SnSi2N4 (P21/m, monoclinic), (0 1 0) surface plane, 7.6 Å film by DFT (PBEsol) -> calculated bandgap energy 0.17 eV
BiSbSeTe2 (R3m, rhombohedral), 2D sheet, 3 layers by HSE06 hybrid DFT -> calculated bandgap energy 0.28 eV
titania-II, (0 1 0) surface plane, 5.6 Å film by HSE06 hybrid DFT -> calculated bandgap energy 4.23 eV [observed: TiO2 (Pbcn): band gap 3.18 eV (powder, nanostructure, valence-loss EELS and UV-VIS diffuse reflectance)]
PbZnTe2 (P63mc) by HSE06 hybrid DFT -> calculated bandgap energy 0.66 eV
alpha-HgI2 (P42/nmc), sheet, 2 layers by PBE+D3(BJ) -> calculated bandgap energy 1.49 eV [observed: bulk HgI2 (P42/nmc): band gap 2.13 eV (300 K)]
galena (lead sulphide) by DFT (PBEsol) -> calculated bandgap energy 0.19 eV [observed: band gap 0.41 eV (direct)]
2H-Si0.5Ge0.5 by PBE0@PBE -> calculated bandgap energy 1.59 eV [observed: Si0.5Ge0.5 (alloy, amorphous): optical gap 1.43 eV (film, hydrogenated a-Si,Ge:H, about 50 at.% Ge, magnetron sputtered, Tauc plot)]
Ga2BAs3 (P3m1, trigonal), (11-20) surface plane, 3.9 Å film by DFT (PBE) -> calculated bandgap energy 1.66 eV
GeSiN2O, (100) film, about 10 Å thick (on the ordered crystal's own axes) by PBE0@PBE -> calculated bandgap energy 5.14 eV
SnPtSe4 (P2/m), sheet, 1 layer by r2SCAN+SOC -> calculated bandgap energy 1.06 eV
AlInGa10Te10Se2, 2D sheet by HSE06 hybrid DFT -> calculated bandgap energy 2.06 eV
RhPd2, (0001) thin film, about 14 Å thick ({111} on the underlying cubic axes), with Cu for the outermost Pd by r2SCAN+rVV10 -> calculated bandgap energy 0.00 eV
vanadium disulfide (VS2) (P42/mnm, tetragonal), (1 0 0) surface plane, 11.3 Å film by DFT (PBEsol) -> calculated bandgap energy 0.00 eV
rutile stannic oxide, (1 1 0) surface plane, 13.5 Å film by DFT (PBEsol) -> calculated bandgap energy 0.83 eV [observed: SnO2 (P42/mnm): band gap 3.5 eV (n-type electrode)]
Ru2CuAl (Pmn21, orthorhombic), (1 0 0) surface plane, 4.3 Å film by PW91 -> calculated bandgap energy 0.00 eV
indium monotelluride (InTe) (P63/mmc, hexagonal), 2D sheet, 2 layers by HSE06 hybrid DFT -> calculated bandgap energy 1.57 eV [observed: InTe (P63/mmc): band gap 1.8 eV (film, 2 layers, scanning tunnelling spectroscopy)]
wurtzite cadmium(II) sulfide by PBE+D4 -> calculated bandgap energy 1.10 eV [observed: band gap 2.45 eV (298 K)]
chalcopyrite CuGaTe2 (I-42d) by DFT (PBEsol) -> calculated bandgap energy 0.36 eV [observed: band gap 1.24 eV (300 K, p-type)]
MnZnCl4 (C2/m), sheet, 2 layers by B3LYP -> calculated bandgap energy 4.49 eV
Pb3SnO4 (Pmm2, orthorhombic), 2D sheet, 1 layer by r2SCAN meta-GGA -> calculated bandgap energy 2.80 eV
AlIn3Ga2P2Sb4 (C2, monoclinic) by PBE0 -> calculated bandgap energy 1.28 eV
Mg6SeTe5 (P-3m1, trigonal), (10-10) surface plane, 10.7 Å film by PBE0@PBE -> calculated bandgap energy 1.53 eV
chromium tantalate (CrTaO4) (Cmmm, orthorhombic), (1 0 0) surface plane, 9.7 Å film by vdW-DF-C09 -> calculated bandgap energy 0.00 eV [observed: bulk CrTaO4 (alloy, P42/mnm): band gap 2.82 eV (UV-vis diffuse reflectance)]
PbScAlSnO6 (R3, rhombohedral) by DFT-LDA -> calculated bandgap energy 2.25 eV
gallium(III) arsenide (GaAs), (1 1 0) surface plane, 4.0 Å film by HSEsol -> calculated bandgap energy 2.22 eV [observed: bulk GaAs (sphalerite, F-43m): band gap 1.43 eV (at Γ)]
Al3P2As (Imm2, orthorhombic) by HSE06@PBE -> calculated bandgap energy 2.19 eV
Sn14GeC (F-43m, cubic) by DFT-LDA -> calculated bandgap energy 0.00 eV
iridium monosilicide (IrSi) (P213, cubic), (0 0 1) surface plane, 4.7 Å film by HSE06 hybrid DFT (remark: doubtful: the step to a band edge, which was taken from another method's bands, may not hold here) -> calculated bandgap energy 0.45 eV
4H-SiC (P63mc) by r2SCAN meta-GGA -> calculated bandgap energy 2.60 eV [observed: band gap 3.23 eV (4H, indirect)]
ordered GeS0.5Se0.5 (P21/m, monoclinic), 2D sheet, 1 layer by HSE06@PBE -> calculated bandgap energy 1.72 eV [observed: bulk GeS0.5Se0.5 (alloy, Pnma): band gap 1.28 eV (optical absorption)]
NiSnSb2 (R3m), (11-20) surface, 8.3 Å film by DFT (PBE) -> calculated bandgap energy 0.00 eV
2H-molybdenum ditelluride (P63/mmc, hexagonal), 2D sheet, 3 layers by DFT-LDA -> calculated bandgap energy 0.77 eV [observed: MoTe2 (P63/mmc): optical gap 1.1 eV (monolayer, direct)]